RuBr3 (P63/mcm): calculated and measured properties

Volume
- calculated, PBE+D3(BJ): 25.95 Å³/atom
- calculated, r²SCAN+rVV10: 26.04 Å³/atom
- calculated, r²SCAN+D3(BJ): 26.21 Å³/atom
- calculated, DFT (LDA): 23.12 Å³/atom
- lab: 26.69 Å³/atom (293 K, diffraction)

Lattice constant c
- calculated, r²SCAN+D3(BJ): 5.811 Å
- calculated, r²SCAN+rVV10: 5.812 Å
- calculated, PBE+D3(BJ): 5.833 Å
- lab: 5.859 Å (293 K, diffraction)

Density
- calculated, r²SCAN+rVV10: 5.43 g/cm³
- calculated, r²SCAN+D3(BJ): 5.397 g/cm³
- lab: 5.3 g/cm³ (hexagonal)